{"formula": "PdSnSe2", "case": "(11-20)-oriented slab, about 8 Å thick, orientation given in the ordered crystal's axes, with iron in place of the outermost tin", "xc": "GGA-PBEsol", "net magnetization [Bohr magnetons per atom]": 0.3}
{"formula": "Fe3Ge", "sg": "Fm-3m", "xc": "HSE06", "net magnetization [Bohr magnetons per atom]": 2.1, "measured": "saturation moment per atom = 1.323 μB (saturation magnetisation)"}
{"formula": "RhCo8", "sg": "I4/mmm", "xc": "PBEsol+SOC", "net magnetization [Bohr magnetons per atom]": 1.5}
{"formula": "Fe2PdNi2", "sg": "P4/mbm", "xc": "GGA-PBEsol", "net magnetization [Bohr magnetons per atom]": 1.5}